Task: estimate the PET-OMat-S+D3(BJ) (machine-learned potential) result for Ba3O4Pt (No. 139) (-0.5% (001) biaxial strain).
Answer: mean atomic volume 18 Å³ per atom

Q: What does DFT (PBEsol) give for C4Si3Ti (No. 38) (remark: without LO-TO splitting)?
A: The highest-frequency Γ mode without LO–TO splitting is 806 cm-1.

Task: estimate the DFT (LDA) result for Te2Zr (No. 166).
Answer: average DOS within approximately ±0.2 eV of the Fermi level 0.308 states/eV per atom and average Fermi velocity 4.567 10⁵ m/s

Task: estimate the PET-OMat-S (machine-learned potential) result for LaMoNAs (P4/nmm).
Answer: mean atomic volume 18 Å³ per atom

Task: estimate the DFT (r2SCAN) result for ordered Cd0.8Mg0.2Se (No. 119).
Answer: density 5.096 g/cm³, mean nearest-neighbor separation 2.632 angstrom, a-axis lattice constant 4.316 angstrom, c-axis lattice parameter 30.40 angstrom and avg. NN distance at the Se site (4 neighbors) 2.640 angstrom

Task: estimate the hybrid DFT (HSE06) result for C4NbTa2V (No. 65).
Answer: mean atomic volume 11 Å³ per atom

Task: estimate the DFT (r2SCAN) result for AgTe2Y (No. 10).
Answer: lowest zone-center optical phonon frequency (negative if imaginary) 35.88 cm-1, mean clamped-ion dielectric constant 8.683 and orientationally averaged refractive index in the long-wavelength limit 2.947

Task: estimate the PET-OMAD-S (machine-learned potential) result for AgAlMg2S4 (No. 121).
Answer: bulk elastic modulus 62 GPa

Q: What does DFT (LDA) give for CaS2 (No. 140)?
A: The directional harmonic mean hole mass ⟨1/m_h*⟩⁻¹ is 0.417 mₑ, the G_H is 42.52 GPa, the VRH-averaged elastic modulus E is 105.8 GPa, the elastic tensor component C11 is 117.8 GPa and the elastic tensor component C12 is 76.69 GPa.

Q: What does r2SCANh give for Cd3HgSTe3 (Pm)?
A: The calculated minimum direct energy gap is 1.021 eV.

Task: estimate the hybrid DFT (HSE06) result for Sc2Se3 (No. 62).
Answer: density 5.063 g/cm³, mean nearest-neighbor separation 2.716 angstrom, a-axis lattice constant 7.575 angstrom, lattice constant b 3.752 angstrom and c-axis lattice parameter 15.09 angstrom
In the lab, Sc2Se3 (Sc2S3 type, orthorhombic, Fddd) shows a density of 4.55 g/cm³ (298 K).

Q: What does RS-DDH give for α-BaZrP2O8 (C2/m)?
A: The calculated minimum direct energy gap is 7.858 eV.

Q: What does DFT (PBEsol) give for HfCu4ZnAl2 (P4/mmm)?
A: The mean atomic volume is 14 Å³ per atom.

Task: estimate the DFT (r2SCAN) result for defect chalcopyrite Al2CdTe4.
Answer: lowest zone-center optical phonon frequency (negative if imaginary) 52.98 cm-1, mean clamped-ion dielectric constant 7.024, orientationally averaged refractive index in the long-wavelength limit 2.650 and refractive index difference n_e − n_o -0.005

Q: What does DFT (r2SCAN) give for Fe2InSc (No. 225) (remark: doubtful)?
A: The formation energy per atom is 0.1 eV/atom.

Task: estimate the HISS result for AsPdRh (No. 129).
Answer: elastic tensor component C33 340.5 GPa, elastic tensor component C44 40.07 GPa, Hill-averaged Poisson ratio 0.348, polycrystalline longitudinal sound velocity 4.973 km s⁻¹, transverse elastic wave velocity in the polycrystal 2.398 km s⁻¹ and Debye characteristic temperature from elastic data 323.9 K

Task: estimate the DFT (PBEsol) result for Al6CoIr2Ti3 (No. 65) (at a pressure of 10 GPa).
Answer: average DOS within approximately ±0.4 eV of the Fermi level 0.619 states/eV per atom

Task: estimate the rev-vdW-DF2 result for CSi (No. 65) (remark: without LO-TO splitting).
Answer: highest-frequency Γ mode without LO–TO splitting 1411 cm-1
Experiment gives CSi (3C (zinc blende), F-43m) a highest zone-centre phonon of 797.5 cm⁻¹ (292 K, FTIR reflectance).

Q: What does DFT (LDA) give for CuInMgY (No. 216)?
A: The formation energy per atom is -0.3 eV/atom.

Q: What does HSEsol give for AgLiSb2Sr2 (No. 187)?
A: The calculated minimum direct energy gap is 1.184 eV.

Task: estimate the DFT (PBEsol) result for MoIr2Al (P4/mmm) (on the lattice of MoNi2Al) (remark: without LO-TO splitting).
Answer: highest-frequency Γ mode without LO–TO splitting 464 cm-1

Q: What does DFT (PBEsol) give for Al4SbBi3 (P-43m)?
A: The G_H is 23.63 GPa, the VRH-averaged elastic modulus E is 60.24 GPa, the elastic tensor component C11 is 66.31 GPa, the elastic tensor component C12 is 33.63 GPa, the elastic tensor component C44 is 30.26 GPa and the Hill-averaged Poisson ratio is 0.275.

Q: What does DFT (PBEsol) give for ClF6K (No. 148) (+1.5% [11-20] uniaxial strain)?
A: The mean atomic volume is 15 Å³ per atom.

Task: estimate the HISS result for Ga2Se2Te (No. 71).
Answer: lowest zone-center optical phonon frequency (negative if imaginary) -140.4 cm-1

Q: What does OFR2 give for L10 MnRh (No. 123)?
A: The formation energy per atom is -0.2 eV/atom.

Task: estimate the DFT (r2SCAN) result for GeIrTi (No. 187) (-0.75% [0001] uniaxial strain).
Answer: average DOS within approximately ±0.2 eV of the Fermi level 0.631 states/eV per atom, average Fermi velocity 4.476 10⁵ m/s, ΔE vs. the undeformed cell 0.788 meV per atom and longitudinal stress in uniaxial tension (+) or compression (−) -2.548 GPa

Q: What does hybrid DFT (HSE06) give for monoclinic Cu2GeS3?
A: The calculated band gap is 1.3 eV.
In experiments on it, the band gap is 1.59 eV (exciton photoluminescence).

Task: estimate the DFT (LDA) result for AlSiTe3 (C2/m) (+1.5% biaxial strain in the (001) plane).
Answer: mean atomic volume 29 Å³ per atom

Q: What does DFT (PBEsol) give for STi (No. 187)?
A: The average DOS within approximately ±0.2 eV of the Fermi level is 0.190 states/eV per atom and the average Fermi velocity is 2.231 10⁵ m/s.

Task: estimate the optPBE-vdW result for ordered Cs0.5Rb0.5BrF (No. 107).
Answer: directional harmonic mean hole mass ⟨1/m_h*⟩⁻¹ 2.595 mₑ, G_H 7.14 GPa, VRH-averaged elastic modulus E 19.15 GPa, elastic tensor component C11 29.22 GPa and elastic tensor component C12 14.02 GPa

Q: What does HSEsol give for Ga3Ir2Ti3 (No. 189)?
A: The mean atomic volume is 15 Å³ per atom.

Q: What does r2SCAN+rVV10 give for CoGaLa2 (No. 160)?
A: The average Fermi velocity is 2.234 10⁵ m/s.